Q: What does PET-MAD-S 1.6 (machine-learned potential) give for cubic Al2Rh6B (Fm-3m)?
A: The cell volume per atom is 13.1 Å^3/atom.

Q: What does MACE-MPA-0 (machine-learned potential) give for cubic Ni3MgS4 (P-43m)?
A: The cell volume per atom is 18.8 Å^3/atom.

Q: What does SG4 give for V2CGe (R3m)?
A: The cell volume per atom is 11.5 Å^3/atom.

Task: estimate the PBEsol result for HfZrNiS4 (Cm) (+1% biaxial strain in the (001) plane).
Answer: cell volume per atom 18.7 Å^3/atom

Q: What does PBEsol give for trigonal Cd3BeMg2Te6 (P3m1)?
A: The cell volume per atom is 31.9 Å^3/atom.

Task: estimate the LDA result for tetragonal Ga3Zn (I4/mmm).
Answer: cell volume per atom 16.3 Å^3/atom

Task: estimate the PET-MAD-S 1.6 (machine-learned potential) result for tetragonal Sc2GeMoO8 (I-4).
Answer: cell volume per atom 10.6 Å^3/atom

Q: What does SevenNet-l3i5 (machine-learned potential) give for rhombohedral Ga2BiLaO6 (R3)?
A: The cell volume per atom is 12.3 Å^3/atom.

Task: estimate the HISS result for NbVB8 (C2/m) (at 12 GPa).
Answer: cell volume per atom 8.0 Å^3/atom

Q: What does BEEF-vdW give for trigonal Zn2HgMgTe4 (P3m1)?
A: The cell volume per atom is 33.4 Å^3/atom.

Q: What does PBEsol give for cubic TaLi3Se4 (P-43m)?
A: The cell volume per atom is 29.9 Å^3/atom.

Q: What does OFR2 give for V4MoAl (P4/mmm)?
A: The cell volume per atom is 13.7 Å^3/atom.

Task: estimate the LDA result for YbCo2 (Fd-3m) (remark: doubtful).
Answer: cell volume per atom 12.9 Å^3/atom
When it is measured, the volume is 15.04 Å³/atom (diffraction).

Q: What does r²SCAN give for CaAgGe (P63/mmc)?
A: The cell volume per atom is 21.8 Å^3/atom.

Task: estimate the PET-MAD-S 1.6+D3(BJ) (machine-learned potential) result for AcGaF6 (R-3m).
Answer: cell volume per atom 12.5 Å^3/atom

Task: estimate the PET-OMat-S (machine-learned potential) result for tetragonal In2Pt2LaB (P4/mmm).
Answer: cell volume per atom 20.1 Å^3/atom